We ran r2SCAN on LaMgPtGe2 (space group I-4m2, #119) and found that its mean density of states in a window of roughly ±0.2 eV centred on E_F is 0.255 states/eV per atom, its ħω_p (directional average) is 3.900 eV, its ab-plane unscreened plasma frequency is 4.046 eV, its free-carrier plasma energy in the c direction is 3.588 eV, its ρ_0λ averaged over transport directions is 22.56 10⁻¹⁶ Ω m² and its in-plane ρλ product is 22.30 10⁻¹⁶ Ω m².
When CoNiCuSn2 (space group P3m1, #156) is calculated with vdW-DF-cx, the mean density of states in a window of roughly ±0.2 eV centred on E_F is 0.605 states/eV per atom.
We ran LDA on ordered Hf1.5Ti0.5Rh (space group P4mm, #99) (under biaxial strain of -2.25% in the (001) plane, other dimensions fixed) and found that its mean density of states in a window of roughly ±0.2 eV centred on E_F is 0.632 states/eV per atom.
We ran BLYP+SOC on Ti3MoSi2 (space group P4/mmm, #123) and found that its mean density of states in a window of roughly ±0.2 eV centred on E_F is 0.740 states/eV per atom.
When BaVNiP2 (space group I-4m2, #119) (under biaxial strain of +1.6% in the (110) plane, other dimensions fixed) is calculated with HSE06, the mean density of states in a window of roughly ±0.2 eV centred on E_F is 0.173 states/eV per atom, the electron spin polarization in an energy window around E_F is 53.32 % and the maximum local spin moment is 1.662 μB.
We ran mBEEF on NbTiB4 (space group P6/mmm, #191) and found that its mean density of states in a window of roughly ±0.2 eV centred on E_F is 0.238 states/eV per atom.
We ran HSE06 on Ni3Sn (space group P63/mmc, #194) ((10-10) biaxial strain, ε = -1.6%) and found that its mean density of states in a window of roughly ±0.2 eV centred on E_F is 0.321 states/eV per atom, its energy relative to the unstrained structure is 6.746 meV/atom and its average in-plane normal stress (+ tensile, − compressive) is -5.541 GPa.
We ran PBEsol on VNi2Al (space group Fm-3m, #225) and found that its mean density of states in a window of roughly ±0.2 eV centred on E_F is 0.966 states/eV per atom, its mean Fermi velocity ⟨v_F⟩ is 2.314 10⁵ m/s, its ħω_p (directional average) is 3.552 eV and its ρ_0λ averaged over transport directions is 10.27 10⁻¹⁶ Ω m².
We ran AM05 on MnPd5P (space group P4/mmm, #123) (same cell size and shape as MnNi5P) and found that its mean density of states in a window of roughly ±0.2 eV centred on E_F is 0.231 states/eV per atom, its electron spin polarization in an energy window around E_F is 64.73 % and its maximum local spin moment is 3.454 μB.
We ran r2SCAN on Ag2Zr2Zn (space group I4/mmm, #139) and found that its mean density of states in a window of roughly ±0.2 eV centred on E_F is 0.859 states/eV per atom, its ħω_p (directional average) is 4.515 eV, its ab-plane unscreened plasma frequency is 4.724 eV, its free-carrier plasma energy in the c direction is 4.065 eV, its ρ_0λ averaged over transport directions is 11.42 10⁻¹⁶ Ω m² and its in-plane ρλ product is 10.38 10⁻¹⁶ Ω m².
When ordered Nb0.5Ta0.5WSi (space group Fmm2, #42) is calculated with OFR2, the mean density of states in a window of roughly ±0.2 eV centred on E_F is 0.740 states/eV per atom.
We ran LDA on PdSi2 (space group Pnnm, #58) and found that its mean density of states in a window of roughly ±0.2 eV centred on E_F is 0.316 states/eV per atom.
When ZrTiC2 (space group Pmmn) is calculated with WC, the mean density of states in a window of roughly ±0.2 eV centred on E_F is 0.155 states/eV per atom.
We ran LDA on Pt2Ga2Al (space group P-3m1) (on the lattice of Ni2Ga2Al) and found that its mean density of states in a window of roughly ±0.2 eV centred on E_F is 0.153 states/eV per atom.
When TaNb2Mo3 (space group Amm2, #38) is calculated with HSE06, the mean density of states in a window of roughly ±0.2 eV centred on E_F is 0.551 states/eV per atom.
When TaVCo2Sb2 (space group P-4m2, #115) is calculated with rSCAN, the mean density of states in a window of roughly ±0.2 eV centred on E_F is 0.571 states/eV per atom, the electron spin polarization in an energy window around E_F is 98.26 % and the maximum local spin moment is 2.109 μB.
We ran revTPSS on InGa2BSb4 (space group Pm, #6) and found that its mean density of states in a window of roughly ±0.2 eV centred on E_F is 0.060 states/eV per atom.
When NaAgS (space group P-6m2, #187) is calculated with WC, the mean density of states in a window of roughly ±0.2 eV centred on E_F is 0.049 states/eV per atom.
We ran PBEsol on CaPd2AgZn2 (space group P-3m1, #164) and found that its mean density of states in a window of roughly ±0.2 eV centred on E_F is 0.404 states/eV per atom, its Hill shear modulus is 28.16 GPa, its Young's modulus (Voigt–Reuss–Hill average) is 75.05 GPa, its C11 is 159.9 GPa, its C12 is 95.02 GPa and its C13 is 49.49 GPa.
When Ag3CuIn2 (space group Pm) (+2.25% shear strain between [001] and [010]) is calculated with PBEsol+D3(BJ), the mean density of states in a window of roughly ±0.2 eV centred on E_F is 0.271 states/eV per atom.
We ran PBEsol on Co4Ti3Fe (space group Im-3m) and found that its mean density of states in a window of roughly ±0.2 eV centred on E_F is 1.516 states/eV per atom, its electron spin polarization in an energy window around E_F is -40.85 %, its Hill shear modulus is 20.33 GPa, its Young's modulus (Voigt–Reuss–Hill average) is 58.82 GPa, its C11 is 188.0 GPa and its C12 is 182.1 GPa.
Experimentally, Pd2Si (P-62m) has a plasma energy of 2.8 eV (Drude fit to optical constants). When dipalladium silicide (space group Fm-3m, #225) is calculated with r2SCAN, the mean density of states in a window of roughly ±0.2 eV centred on E_F is 0.561 states/eV per atom, the mean Fermi velocity ⟨v_F⟩ is 5.945 10⁵ m/s, the ħω_p (directional average) is 6.968 eV, the ρ_0λ averaged over transport directions is 8.018 10⁻¹⁶ Ω m² and the energy relative to the P-62m phase is 65.53 meV/atom.
When ordered TaW0.5Mo0.5P2 (space group P3m1, #156) is calculated with WC, the mean density of states in a window of roughly ±0.2 eV centred on E_F is 0.428 states/eV per atom.
When ordered In0.25Al0.75 (space group C2/m, #12) is calculated with HSE12s+SOC, the mean density of states in a window of roughly ±0.2 eV centred on E_F is 0.357 states/eV per atom and the mean Fermi velocity ⟨v_F⟩ is 13.46 10⁵ m/s.